The (100) face of Bi1 N1 Sr3 in Pm-3m (top layer a half layer of Sr2N, then SrBi, from the bulk band edges) was studied in HSE06, where its electron affinity χ equals 1.25 eV.

Within HSE06, the (001) face of Mg1 Mo2 O7 in P21/c (top layer O, then a half layer of O and Mo, from the bulk band edges) is found to have an electron affinity χ of 4.91 eV.

Within HSE06, the (100) face of tetragonal spinel LiZnNbO4 in P4322 (top layer a half layer of Li, then 2 O, from the bulk band edges) is found to have an electron affinity χ of 2.71 eV.

Within HSE06, the (110) surface of CaZnO2 in Pna21 (ending in O over Ca and Ca, from the bulk band edges) is found to have an electron affinity χ of 0.60 eV.

The (010) face of Ba1 Bi2 La1 S6 in P21/c (top layer BaS, then BaS, from the bulk band edges) was studied in r2SCAN+rVV10, where its electron affinity χ equals 3.14 eV.

The (100) face of Al4 Ba1 S7 in Pmn21 (top layer AlS2, then Al2S2, from the bulk band edges) was studied in HSE06, where its electron affinity χ equals 2.80 eV.

The (100) face of Ba2 Ho1 In1 Se5 in Cmc21 (top layer a half layer of Ba2 Ho1 In1 Se5, then Ba2 Ho1 In1 Se5, from the bulk band edges) was studied in HSE06 (remark: 4f levels left out), where its electron affinity χ equals 3.23 eV.

The (011) face of H3 K1 N1 O3 P1 in P21/c (top layer O, then OH, from the bulk band edges) was studied in r2SCAN, where its electron affinity χ equals 0.77 eV.

The (110) face of NaCl-type CaSe (top layer CaSe, then CaSe, from the bulk band edges) was studied in HSE06, where its electron affinity χ equals 2.30 eV. In the lab, CaSe (Fm-3m) shows an electron affinity of 2.32 eV (temperature dependence of conductivity and thermionic emission).

Within r2SCAN, the (10-10) face of Bi1 O3 Sc1 in R3c (top layer O, then BiSc, from the bulk band edges) is found to have an electron affinity χ of 2.34 eV.

Within HSE06, the (21-34) face of Nb3 O6 Zr1 in R-3 (top layer Nb3 O6 Zr1, then Nb3 O6 Zr1, from the bulk band edges) is found to have an electron affinity χ of 2.49 eV.

Within r2SCAN+rVV10, the (110) face of ordered Mg0.5Cd0.5Te in I-42d (top layer MgCdTe2, then MgCdTe2, from the bulk band edges) is found to have an electron affinity χ of 3.75 eV.

Within r2SCAN, the (001) face of As4 Hg1 Mg1 Si2 in I-4 (top layer a half layer of As, then HgSi, from the bulk band edges) is found to have an electron affinity χ of 4.25 eV.

The (101) face of tetragonal SiS2 (top layer a half layer of S, then S and Si, from the bulk band edges) was studied in r2SCAN, where its electron affinity χ equals 4.51 eV.

The (110) surface of C2H7N4NaO2 in Pnma (ending in 2 H (out of H4N4) over H, HO (out of NaCHO2), C (out of CHN2), half a plane of H, HN2 (out of CHN2), NaCO (out of NaCHO2), H2N4 (out of H4N4) and H, from the bulk band edges) was studied in r2SCAN+rVV10, where its electron affinity χ equals 1.40 eV.

Within HSE06, the (010) surface of SrB2O4 in Pbcn (ending in 2 O over 2 B, from the bulk band edges) is found to have an electron affinity χ of 0.87 eV.